Computed values

- Al2InGaO6 [R3]: MACE-MPA-0+D3(BJ) (machine-learned potential) (remark: without LO-TO splitting) top optical phonon 686 cm-1
- CdZn2Te3 [I-4m2], under +1.5% shear between [001] and [110]: Stillinger-Weber (force field) (remark: without LO-TO splitting) top optical phonon 270 cm-1
- Sc2In2GaN5 [R3m]: PBEsol (remark: without LO-TO splitting) top optical phonon 626 cm-1
- cubic ZrN, (001) in-plane biaxial strain of +1%: PET-OMAD-S (machine-learned potential) (remark: without LO-TO splitting) top optical phonon 502 cm-1
- Ba2RuNbO6 [P4/mmm]: MACE-MPA-0 (machine-learned potential) (remark: without LO-TO splitting) top optical phonon 567 cm-1
- cubic CrN: PET-OMat-S (machine-learned potential) (remark: not the ground state; without LO-TO splitting) top optical phonon 187 cm-1; vs lab value: CrN (Fm-3m): highest zone-centre phonon 403 cm⁻¹ (film, 300 K, far-infrared ellipsometry)
- β-H2NiO2: r2SCAN+rVV10 (remark: without LO-TO splitting) top optical phonon 3753 cm-1; vs lab value: highest zone-centre phonon 3636 cm⁻¹ (beta, brucite type, powder, 300 K, FTIR transmission)
- fluorite-type NiSi2, (001) in-plane biaxial strain of +1.5%: LDA (remark: without LO-TO splitting) top optical phonon 357 cm-1
- Li3Co2VO6 [C2/m]: SevenNet-l3i5 (machine-learned potential) (remark: without LO-TO splitting) top optical phonon 562 cm-1
- HgCuSTe [P3m1]: MACE-MPA-0 (machine-learned potential) (remark: without LO-TO splitting) top optical phonon 247 cm-1
- Cd6SiGeO2 [Imm2]: SevenNet-l3i5 (machine-learned potential) (remark: without LO-TO splitting) top optical phonon 272 cm-1
- Pb2TiNbO6 [P4/mmm]: MACE-MPA-0 (machine-learned potential) (remark: without LO-TO splitting) top optical phonon 455 cm-1
- SnSi3 [P-4m2], constrained to the GeSi3 lattice: GFN1-xTB (tight binding) (remark: without LO-TO splitting) top optical phonon 520 cm-1
- CuGaBr4 [P2/m]: PBE+D3(BJ) (remark: without LO-TO splitting) top optical phonon 200 cm-1
- BP, sheet: LDA (remark: without LO-TO splitting) top optical phonon 991 cm-1
- Ba2ZnTeO6 [Fm-3m]: PBE (remark: without LO-TO splitting) top optical phonon 650 cm-1
- cubic TiS2, (001) in-plane biaxial strain of +0.75%: GFN1-xTB (tight binding) (remark: without LO-TO splitting) top optical phonon 332 cm-1
- Sb2SeTe2, isolated sheet, uniaxial ε = +0.5% along the shortest lattice translation: MACE-MPA-0 (machine-learned potential) (remark: without LO-TO splitting) top optical phonon 187 cm-1
- PbCaZr2O6 [P4/mmm]: PBE (remark: without LO-TO splitting) top optical phonon 758 cm-1
- HfTiB4 [P6/mmm], +2.4% strain applied along the [0001] axis: MACE-MPA-0 (machine-learned potential) (remark: without LO-TO splitting) top optical phonon 789 cm-1
- willemite-II Si3N4 [I-43d], +2% uniaxial strain along [001]: PBE (remark: without LO-TO splitting) top optical phonon 901 cm-1; vs lab value: unstrained Si3N4 (P63/m): highest zone-centre phonon 1047 cm⁻¹ (Raman)
- HfWC [P3m1]: PBEsol (remark: without LO-TO splitting) top optical phonon 660 cm-1
- Hg5S3Se2 [R3m]: Stillinger-Weber (force field) (remark: without LO-TO splitting) top optical phonon 342 cm-1
- CuFeSe2 [R-3m], input structure in space group R-3m: PET-OMat-S (machine-learned potential) (remark: without LO-TO splitting) top optical phonon 205 cm-1